r2SCAN run on Ta2Nb3CN4 in Amm2 (remark: doubtful: it includes the strain energy of another functional's geometry) finished: ΔH_f = -1.1 eV atom⁻¹
SevenNet-l3i5 (machine-learned potential) run on NaNbO₃ in Amm2 (remark: without LO-TO splitting) finished: maximum zone-center phonon frequency (no LO-TO splitting) = 630 cm⁻¹
PBEsol run on Zr2N2O in I4/mmm (remark: doubtful) finished: calculated density = 4.283 g/cm3
SevenNet-l3i5 (machine-learned potential) run on ordered Mg₀.₇₅Cd₀.₂₅F₂ in P2/m finished: mean atomic volume = 13 Å³ per atom
PBEsol run on MAB phase Mo₂AlB₂ (remark: without LO-TO splitting) finished: maximum zone-center phonon frequency (no LO-TO splitting) = 769 cm⁻¹
LDA run on HfPdSiP in P4/nmm (remark: doubtful: it includes the strain energy of another functional's geometry) finished: ΔH_f = -0.8 eV atom⁻¹
PBEsol run on cubic ZrN, +2.25% [001] uniaxial strain, lateral dimensions fixed finished: lowest q = 0 optical phonon frequency ν_opt (minus sign if imaginary) = 440.0 cm⁻¹
GFN1-xTB (tight binding) run on ordered Hf₀.₂₅Ti₀.₇₅O₂ in Cmmm, +1.5% (010) biaxial strain finished: mean atomic volume = 10 Å³ per atom
PBE+D3(BJ) run on SiPCl in P1, +1.6% uniaxial strain along [001] (remark: doubtful: it relaxed to a cell whose proportions differ from the given one's by over 8%) finished: mean atomic volume = 26 Å³ per atom
r2SCAN+D3(BJ) run on SnPtSe₄ in P-3m1 finished: ΔH_f = -0.4 eV atom⁻¹
PET-OMAD-S (machine-learned potential) run on Ti₄CdSnC₂ in P-6m2, -1.2% (0001) biaxial strain finished: energy relative to the unstrained structure = 3.871 meV per atom, avg. in-plane stress (+ = tension) = -3.620 GPa
HSE06 run on Sn4GeS3Te2 in R3m (remark: doubtful: the gap is so narrow that the bands may be crossed or inverted) finished: calculated minimum vertical band gap = 0.275 eV
PBEsol run on YSc₂Ga₂N₅ in R-3m finished: mean atomic volume = 11 Å³ per atom
HSE06@PBE run on ordered CdS₀.₈Se₀.₂ in Cm finished: calculated band gap = 1.7 eV
optB86b-vdW run on ordered W₀.₂₅Mo₀.₇₅S₂ in Imm2, -1.5% (010) biaxial strain (remark: doubtful: it includes the strain energy of another functional's geometry) finished: energy relative to the unstrained structure = 13.23 meV per atom
BLYP run on AgIn₂Sn₂ in Fmm2 finished: electronic density of states near the Fermi level (within about 0.2 eV) = 0.475 states/eV per atom
LDA run on Fe₂SiO₄ in Fmm2, shear strain of +6.75% between the [010] and [100] directions (remark: doubtful) finished: electronic density of states near the Fermi level (within about 0.4 eV) = 0.580 states/eV per atom
r2SCAN run on VSnAs₂Cl₂ in P2/m finished: net spin moment = 0.2 Bohr magnetons per atom
PBE run on HfMoN₂ in P-6 finished: unit cell dimension a = 5.273 Å, c = 5.859 Å, calculated density = 10.68 g/cm3, mean distance to the closest neighbouring atom = 2.070 Å, minimum distance from Mo to its nearest neighbors = 2.002 Å, longest Mo–neighbour distance in the first coordination sphere = 2.184 Å
PBE+D3(BJ) run on Na₅PF₂ in P4/mmm, pressure: 6 GPa finished: mean atomic volume = 16 Å³ per atom
PBE run on KCu2NbSe4 in Ama2, at 4 GPa finished: mean atomic volume = 23 Å³ per atom; vs expt.: KCu2NbSe4 (Ama2) at ambient pressure: volume = 25.42 Å³/atom (diffraction)
EAM (force field) run on TaTi₂Co₆ in C222 finished: mean atomic volume = 13 Å³ per atom
PBE run on Sc₂InHf₂N₅ in R-3m, uniaxial strain ε = +1% along [11-20] finished: mean atomic volume = 13 Å³ per atom
r2SCAN run on Bi₃SbSe₃Te₃, 2D slab (remark: doubtful) finished: electron affinity χ = 4.8 eV
LAK run on InGaNSb in P3m1, -3% biaxial strain parallel to (0001), zero out-of-plane strain (remark: doubtful) finished: mean carrier speed at the Fermi energy = 4.935 10⁵ m/s
LDA run on CuPt-type GaAs₀.₅Sb₀.₅, -1.5% (0001) biaxial strain finished: mean atomic volume = 24 Å³ per atom
LDA run on NbTi₂Se₆ in C2/m finished: mean atomic volume = 20 Å³ per atom
GFN1-xTB (tight binding) run on zinc-blende AlP in F-43m, shear strain of +1.12% between the [110] and [001] directions (remark: without LO-TO splitting) finished: maximum zone-center phonon frequency (no LO-TO splitting) = 372 cm⁻¹; vs expt.: unstrained AlP (zincblende, F-43m): zone-centre TO phonon = 54.5 meV
PBE+D3(BJ) run on Li₂H₂OSe in Pm finished: mean atomic volume = 12 Å³ per atom
PBEsol run on LuInGa₂O₆ in P-3m1 finished: bulk modulus K = 185 GPa
LDA run on ordered NaTa₀.₅Nb₀.₅O₃ in R-3 finished: mean atomic volume = 12 Å³ per atom
GLLB-SC run on ordered Cd₀.₂₅Zn₀.₇₅S in P3m1 finished: electron effective mass m* = 0.19 m_e